- C36H28Fe3N10S2 (space group No. 2): r2SCAN+rVV10 field gradient Vzz (S) 21.1 ×10²¹ V/m², field gradient's asymmetry (S) 0.09, quadrupole coupling size (S) 35.5 MHz, highest NQR line (S) 17.8 MHz
- ZnVF5 (space group No. 15): r2SCAN+U (remark: elastically unstable) elastic constant (C44) 5.1 GPa, elastic constant (C55) 61.7 GPa, elastic constant (C66) 13.1 GPa, elastic constant (C15) 55.5 GPa, elastic constant (C25) -21.1 GPa, elastic constant (C35) -11.7 GPa
- SnN2Te2 (space group No. 12): r2SCAN+rVV10 permittivity at 633 nm (ε1) 10, permittivity at 633 nm (ε2) 5.0
- SnIrO4 (space group No. 65): DFT-r2SCAN permittivity at 633 nm (ε1) 4.8, permittivity at 633 nm (ε2) 0.31
- Y2CrSbO7 (space group Imma): r2SCAN+U sizes of spin moments (with spin-orbit coupling, Cr) 2.48 μB, net spin moment (with spin-orbit coupling) 3.00 μB per formula unit
- HoSbBr6 (space group No. 5): DFT-HSE06 (remark: 4f levels left out) theoretical band gap 3.8 eV
- Nd2Ru3Ge5 (space group No. 72): DFT-r2SCAN absorption of a small sphere in water (400 to 700 nm) 11 μm²/μm³, absorption of a small sphere in water (700 to 1350 nm) 5.2 μm²/μm³
- Hf2ZrZn (space group No. 10): DFT-r2SCAN energy of formation -0.1 eV per atom
- Sr2MgPt4Si3 (space group No. 115): DFT-r2SCAN elastic constant (C11) 153 GPa, elastic constant (C12) 83.0 GPa, elastic constant (C13) 106 GPa, elastic constant (C33) 154 GPa, elastic constant (C44) 50.9 GPa, elastic constant (C66) 14.1 GPa
- Zr3AuN (space group No. 63): DFT-r2SCAN resistivity times mean free path along worst axis 26.3 ×10⁻¹⁶ Ω m²
- C16H12N3O4Re (space group P-1): r2SCAN+rVV10 theoretical band gap 2.5 eV
- NaHfO(AsO4) (space group No. 15): r2SCAN shifted to the HSE06 gap refractive index at long wavelengths 1.77, electronic permittivity 3.14, refractive index at 589 nm 1.80, birefringence at long wavelengths 0.117, birefringence at 589 nm 0.127, Abbe number 46
- K3MgCl5 (space group No. 140): r2SCAN+rVV10 energy above hull 39 meV/atom, cohesive energy 3.49 eV/atom, density 2.17 g/cm³
- ordered Cs1.5K0.5MnCl4 (space group No. 164): DFT-HSE06 sizes of the largest moments within atomic spheres (Mn) 4.29 μB
- YSe2S (space group No. 63): r2SCAN+rVV10 interband ε2 (0.5 eV) 20, interband ε2 (0.75 eV) 19, interband ε2 (1 eV) 6.4, interband ε2 (1.25 eV) 3.6, interband ε2 (1.5 eV) 2.4, interband ε2 (2 eV) 1.2
- GePO3F (space group No. 14): r2SCAN+rVV10 shifted to the HSE06 gap onset of direct absorption at 1 per μm 6.22 eV, theoretical onset above band gap 0.81 eV, onset of direct absorption at 10 per μm 6.49 eV, direct absorption at 589 nm 0.00 per μm, efficiency of an ideal solar cell 0.5 μm thick by direct absorption 0.0 %
- NaPb2LaCl8 (space group No. 10): r2SCAN+rVV10 volume 30 Å³ per atom
- TiAuGa (space group No. 194): DFT-r2SCAN energy of formation -0.5 eV per atom
- Fe3Ni20B6 (space group No. 225): DFT-r2SCAN states at the Fermi level 0.52 per eV per atom
- CsRb2TaPo4 (space group No. 121): r2SCAN+rVV10 cohesive energy 3.27 eV/atom, density 6.02 g/cm³, formation energy with spin-orbit coupling -0.634 eV/atom
- Sr3Cu3(PO4)4 (space group No. 14): r2SCAN+U volume 13 Å³ per atom
- NiAu3As8 (space group R-3): DFT-r2SCAN resistivity times mean free path along worst axis 15.3 ×10⁻¹⁶ Ω m²
- SmCoIn5 (space group No. 123): DFT-r2SCAN states at the Fermi level 0.31 per eV per atom
- Gd3Os (space group No. 62): DFT-r2SCAN states at the Fermi level per eV per atom of its element (Gd 5d) 0.63, states at the Fermi level per eV per atom of its element (Gd 4f) 0.028, states at the Fermi level per eV per atom of its element (Os 5d) 0.28
- cerium oxytelluride (space group No. 139): DFT-HSE06 theoretical band gap 2.5 eV [experiment: band gap = 2.1 eV (powder, diffuse reflectance)]
- Na2UCl6 (space group No. 136): r2SCAN+U energy of formation -2.1 eV per atom [experiment: Na2UCl6 (phase not stated): formation enthalpy = -441.6 kcal/mol (298 K)]
- ZrTi2Ni2Pd2As4 (space group Pm): DFT-r2SCAN field gradient Vzz (Zr) -5.18 ×10²¹ V/m², field gradient's asymmetry (Zr) 0.86, quadrupole coupling size (Zr) 22.0 MHz, highest NQR line (Zr) 5.97 MHz
- NaBaGaS3 (space group No. 62): DFT-r2SCAN mean Bader charge (Na) 0.87 e, mean Bader charge (Ba) 1.51 e, mean Bader charge (Ga) 1.29 e, mean Bader charge (S) -1.22 e
- stannous sulfide (space group No. 186): r2SCAN+rVV10 energy of formation -0.4 eV per atom [experiment: SnS (Pnma): formation enthalpy = -100 kJ/mol (298 K)]
- MgCu8In3 (space group No. 160): DFT-r2SCAN volume 14 Å³ per atom
- Mg2IrAu (space group Fm-3m): DFT-r2SCAN nearest neighbours (Mg–Au) 2.74 Å, nearest neighbours (Mg–Ir) 2.74 Å
- Fe9Ir3B4 (space group No. 6): DFT-r2SCAN mean Bader charge (Fe) 0.46 e, mean Bader charge (Ir) -0.70 e, mean Bader charge (B) -0.52 e